First-principles data

Na6Al2AsP3 [Cm] | r²SCAN | volume: 22.7 Å^3/atom
orthorhombic BaCu₃O₄ [Cmmm], +3% biaxial strain in the (010) plane | r²SCAN | volume: 15.6 Å^3/atom; vs measured: unstrained BaCu3O4 (Cmmm): volume 14.80 Å³/atom (diffraction)
rhombohedral ordered Hg₀.₅Zn₀.₅Te [R3m] | HSE06 | volume: 32.1 Å^3/atom
tetragonal K₂CdGeSe₄ [I-4] | LDA | volume: 28.5 Å^3/atom
tetragonal V₂Al [I4/mmm] | r²SCAN+SOC | volume: 14.0 Å^3/atom
triclinic Au₂ZnSnS₃Se [P1] | HSE06 | volume: 24.3 Å^3/atom
cubic AgNiP [F-43m] | r²SCAN | volume: 15.0 Å^3/atom
tetragonal Nb₂Pt [I4/mcm], -0.8% biaxial strain in the (001) plane | r²SCAN | volume: 17.5 Å^3/atom
monoclinic K₂Ag₂ThS₄ [C2/m] | r²SCAN+D4+SOC | volume: 24.8 Å^3/atom
orthorhombic Fe₃PdB₂ [Fmm2] | PBEsol | volume: 9.5 Å^3/atom
NbWAl [Imma] | HSEsol | volume: 16.1 Å^3/atom
ferroelectric LN, -1% biaxial strain in the (0001) plane | PBEsol | volume: 10.4 Å^3/atom; vs measured: unstrained LiNbO3 (R3c): volume 10.62 Å³/atom (diffraction)
Zn7SeTe6 [R3m] | PBEsol | volume: 27.1 Å^3/atom
orthorhombic AlB₂N₃ [Imm2], -1% biaxial strain in the (010) plane | optB88-vdW | volume: 7.3 Å^3/atom
cubic Cd₃PbSe₄ [Pm-3m] | PBEsol | volume: 23.8 Å^3/atom
3R-tantalum diselenide | vdW-DF-cx | volume: 21.6 Å^3/atom; vs measured: TaSe2 (P63/mmc): volume 21.67 Å³/atom (diffraction)